First-principles data

Formula	Symmetry	Case	Theory	Remark	Result	experimental value
Zn2HfSnO6	#14	+3% equibiaxial strain in (010)	MACE-MPA-0 (machine-learned potential)	-	energy difference ΔE with respect to the unstrained lattice 19.05 meV atom⁻¹; ⟨σ_∥⟩ (tension positive) 8.524 GPa	-
α-GeTe	R3m	-	DFT-PBEsol	-	lattice constant a 4.163 Å; length of lattice vector c 10.48 Å; theoretical density 6.338 g/cm^3; mean NN distance 2.829 Å; shortest Te–neighbor distance in the first coordination shell 2.829 Å; first-shell Te bond distance (max.) 3.129 Å	a = 4.16, c = 10.677 Å (powder XRD), density 6.14 g/cm³
La2PbHfO6	R-3	at 4 GPa	MACE-MPA-0 (machine-learned potential)	-	volume per atom 16 Å³ per atom	-
BST 50/50 (BaSrTi2O6)	#123	-	PBE0	-	calculated band gap E_g 3.9 eV	Ba0.5Sr0.5TiO3 (alloy, Pm-3m): optical gap 3.05 eV (film, spin-coated at 5500 rpm on Si(100), annealed 850 C, reflectance Tauc plot)
yttrium monoaluminate (YAlO3)	#74	-	LAK	doubtful: it includes the strain energy of another functional's geometry	formation enthalpy -3.6 eV per atom	YAlO3 (perovskite, Pnma): formation enthalpy -1813.4 kJ/mol (298 K)
AgCuNiSn	F-43m	+1% biaxial strain in the (001) plane	PW91	-	near-Fermi-level density of states (DOS, window half-width ≈ 0.2 eV) 0.415 states/eV per atom; average electron speed at the Fermi level 8.070 10⁵ m/s; energy difference ΔE with respect to the unstrained lattice 0.374 meV atom⁻¹; ⟨σ_∥⟩ (tension positive) 0.418 GPa	-
TiIrSi2	P21/m	+2% biaxial strain in the (001) plane, other dimensions held	DFT-r2SCAN	-	mean NN distance 2.470 Å; shortest Ir–neighbor distance in the first coordination shell 2.456 Å; first-shell Ir bond distance (max.) 2.639 Å	-
Si4GeC3	#215	-	MS2	doubtful	near-Fermi-level density of states (DOS, window half-width ≈ 0.2 eV) 0.091 states/eV per atom	-
MnCo6Ni5	#156	-	DFT-r2SCAN	doubtful: it includes the strain energy of another functional's geometry	formation enthalpy 0.0 eV per atom	-
LiSrZrNbO6	#216	-	optB88-vdW	without LO-TO splitting	highest phonon wavenumber at q = 0 (without LO–TO splitting) 889 cm⁻¹	-
PbSiGe2	#115	-	DFT-PBEsol	-	near-Fermi-level density of states (DOS, window half-width ≈ 0.2 eV) 0.100 states/eV per atom; G_VRH 28.99 GPa; isotropic Young's modulus in the Voigt–Reuss–Hill (VRH) scheme 74.20 GPa; elastic stiffness c11 97.91 GPa; elastic stiffness c12 30.82 GPa; elastic stiffness c13 40.83 GPa	-
LaLuAl2O6	#121	-	DFT-PBE	-	wavenumber of the lowest-lying optical phonon at the Brillouin zone centre (negative if imaginary) -151.3 cm⁻¹	-
Bi4O4TeSe	#65	[010] axis strained uniaxially by +1%	DFT-r2SCAN	-	calculated band gap E_g 0.5 eV	-
TaNbW2As8	#8	-	DFT-r2SCAN	-	near-Fermi-level density of states (DOS, window half-width ≈ 0.4 eV) 0.319 states/eV per atom	-
Pb2ZnO3	#12	-	HSE06@PBE	-	calculated direct gap E_g,dir 3.060 eV	-
GaAlN2	P3m1	-	DFT-PBEsol	-	elastic Debye temperature θ_D 726.3 K	-
Ru2GeSi	P21	+1.6% uniaxial strain along [010], other dimensions held	DFT-PBE	-	energy difference ΔE with respect to the unstrained lattice 2.413 meV atom⁻¹; σ (uniaxial, tension positive) 3.924 GPa	-
PrV4Ir4Al4	#139	-	DFT-PBE	-	formation enthalpy -0.5 eV per atom	-
La2TiBiO6	P4/mmm	-	SevenNet-l3i5 (machine-learned potential)	without LO-TO splitting	highest phonon wavenumber at q = 0 (without LO–TO splitting) 719 cm⁻¹	-
HgZn3S2Te2	P3m1	-	PET-OMAD-S (machine-learned potential)	-	elastic stiffness c44 17.16 GPa	-
ordered Mg0.5Zn0.5O	#166	-	WC	-	ΔE relative to Pmn21 -4.10 meV atom⁻¹	-
Ge5Si7	#8	-	DFT-PBE	-	formation enthalpy 0.0 eV per atom	-
Ta3HfC2	#194	same cell size and shape as Ta3AlC2	revTPSS	-	near-Fermi-level density of states (DOS, window half-width ≈ 0.4 eV) 0.546 states/eV per atom	-
Au2Cu	#164	+1.5% equibiaxial strain in (0001)	DFT-PBEsol	-	near-Fermi-level density of states (DOS, window half-width ≈ 0.2 eV) 0.296 states/eV per atom; average electron speed at the Fermi level 11.05 10⁵ m/s	-